With HSE06, we obtain for BaFe<sub>2</sub>O<sub>4</sub> (barium monoferrite) (space group Cmc2<sub>1</sub>, orthorhombic) a mean atomic volume of 15.6 Å^3/atom. When it is measured, the volume is 15.47 Å³/atom (diffraction).